Calculated properties

Formula & Symmetry & System & Functional & Volume [Å³/atom] & observed \\
\hline
Nb4N5 & No. 87 & - & DFT-PBE & 11.3 & volume 11.28 Å³/atom (diffraction) \\
ordered Hf0.25Ti0.25Zr0.5O2 & No. 121 & biaxial ε_∥ = +1.5%, (001) plane & DFT-PBEsol & 11.1 & - \\
Ta2ZnO6 & No. 12 & pressurized to 15 GPa & DFT-PBEsol & 11.0 & Ta2ZnO6 (Pbcn) at ambient pressure: volume 11.32 Å³/atom (diffraction) \\
Ta5VN6 & P-6 & +1% uniaxial strain along [1-100] & DFT-PBEsol & 11.0 & - \\
NiFe2Mn & No. 12 & - & PET-OMat-S (machine-learned potential) & 11.2 & - \\
Zn4InGaO7 & P63/mmc & -1.2% biaxial strain in the (0001) plane & DFT-PBE & 12.1 & - \\
cubic antiperovskite Ca3NBi & - & - & DFT-PBEsol & 22.9 & volume 23.36 Å³/atom (diffraction) \\
kyawthuite (BiSbO4) & - & biaxial ε_∥ = -1%, (001) plane & DFT-PBEsol & 12.9 & unstrained BiSbO4 (C2/c): volume 12.86 Å³/atom (293 K, diffraction) \\
NbW2CN2 & P3m1 & at 2 GPa & DFT (r2SCAN) & 12.5 & - \\
Pb2ZrTiO6 & P4mm & - & DFT (LDA) & 13.0 & - \\
WMoSi4 & C2/m & - & DFT-PBEsol & 13.3 & - \\
ordered Sc0.25Ga0.25Al0.5N & No. 8 & - & DFT-PBEsol & 11.7 & - \\